With r2SCAN, we obtain for Hg5STe4 (space group Imm2) a lattice constant a of 4.571 Å, a b lattice parameter of 22.86 Å, a c lattice constant of 6.411 Å, a ρ of 7.661 g/cm3, a nearest-neighbor distance averaged over all atoms of 2.727 Å and a shortest Hg nearest-neighbour distance of 2.584 Å. Calculations on NiSnBiSb (space group Pm, No. 6) with PBEsol yield a lattice constant a of 7.182 Å, a b lattice parameter of 4.159 Å, a c lattice constant of 7.691 Å, a ρ of 7.346 g/cm3, a nearest-neighbor distance averaged over all atoms of 2.566 Å and an angle β between the conventional lattice vectors a and c of 90.21 deg. Calculations on TaNb2 (space group Cmmm, No. 65) with r2SCAN yield a lattice constant a of 4.673 Å, a b lattice parameter of 14.01 Å, a c lattice constant of 3.306 Å, a ρ of 11.25 g/cm3 and a nearest-neighbor distance averaged over all atoms of 2.848 Å. With rVV10, we obtain for C6H20Cl2N2O10 (space group C2/c, No. 15) a lattice constant a of 16.83 Å, a b lattice parameter of 7.159 Å, a c lattice constant of 13.64 Å, a ρ of 1.730 g/cm3, a nearest-neighbor distance averaged over all atoms of 1.167 Å and an angle β between the conventional lattice vectors a and c of 124.9 deg. As measured, C6H20Cl2N2O10 (C2/c) has a = 16.86, b = 7.266, c = 14.453 Å (single crystal, 150 K, single-crystal X-ray diffraction, on the paper's own axes).